With BEEF-vdW, we obtain for hematophanite (Fe₃Pb₄O₈Cl) (pressurized to 3 GPa) a calculated E_gap of 0.0 eV.

Calculations on AlIn₂CuO₅ in P3m1 with LDA yield a calculated E_gap of 0.0 eV.

Calculations on CuRuW in I4mm (at the lattice parameters of NbRuCu) with AM05 yield a calculated E_gap of 0.0 eV.

Calculations on Ag₂LiPCl₆ in R3 (-2% (0001) biaxial strain) with LDA yield a calculated E_gap of 2.7 eV.

With HSE06, we obtain for B₃Al₄As₆Sb in Imm2 a calculated E_gap of 0.7 eV.

Calculations on Hg₂MgS₂Se in I4mm with HSE06 yield a calculated E_gap of 0.0 eV.

With HSE06, we obtain for scheelite-type LuVO4 in I41/a (-3.6% biaxial strain in the (110) plane, other dimensions held) a calculated E_gap of 4.1 eV. When unstrained LuVO4 (I41/amd) is measured, the band gap is 3.87 eV (luminescence excitation spectra).

With GW (G₀W₀@HSE06), we obtain for ScGe₂SbTe₅ in P3m1 (pressurized to 1 GPa) (remark: doubtful) a calculated E_gap of 0.6 eV.

With vdW-DF3-opt2, we obtain for 2H-TaS₂ a calculated E_gap of 0.0 eV.

With HSE06, we obtain for AsGaO₂S in P4mm a calculated E_gap of 1.8 eV.

With HSE06, we obtain for palmierite-type V₂Ba₃O₈ a calculated E_gap of 5.3 eV. As measured, it has an optical gap of 4.0 eV (rhombohedral, fundamental absorption boundary, optical absorption).

Calculations on InPd₃ in Pm-3m with HSE12 yield a calculated E_gap of 0.0 eV.